Simulation summary

compound, space group, system, method, bulk elastic modulus [GPa], experimental value
ordered LaNiSnSi0.5Ge0.5, Amm2, 1 + 1 superlattice, PET-OMat-S (machine-learned potential), 81, -
O1 Sn2 Sr6, P-3m1, -, DFT-PBEsol, 32, -
ordered MgCd2Al0.5Ga0.5, C2/m, 2 + 2 superlattice, PET-OMAD-S (machine-learned potential), 53, -
C1 N1 Zr2, Pmmn, 2 + 2 superlattice, PET-MAD-S 1.6 (machine-learned potential), 217, -
Ag1 Cu1 Ga1 Sc1, F-43m, -, HSE12, 103, -
SrCaNi2Sn2Ge4, Aem2, 2 + 2 superlattice, PET-OMat-S (machine-learned potential), 69, -
Fe1 Ge1 La1, P4/nmm, -, DFT-PBEsol, 73, -
TaCo2Al, Fm-3m, -, DFT-PBEsol, 219, -
body-centered cubic molybdenum, -, -, PET-OMAD-S (machine-learned potential), 259, bulk modulus = 260.7 GPa (ultrasonic interferometry)
ordered Hf0.5Zr0.5Ge, P2_1/m, 4 + 4 superlattice, SevenNet-l3i5 (machine-learned potential), 126, -
Fe1 Mn1 Ta1, Imma, -, PET-OMat-S (machine-learned potential), 192, -
Cu1 Ga2 Hf4 Zn1, R-3m, -, SevenNet-0 (machine-learned potential), 123, -
Ir2 Y2 Zn1, Immm, -, SevenNet-0 (machine-learned potential), 123, -
Pd3 Sc2 Sm1, P4/mmm, -, MACE-MPA-0 (machine-learned potential), 88, -
ordered KAl0.5In0.5Sb, P2_1/m, 4 + 4 superlattice, PET-OMAD-S (machine-learned potential), 22, -
ZnCdC2N4, P-3m1, 3 + 3 superlattice, DFT-PBEsol, 108, -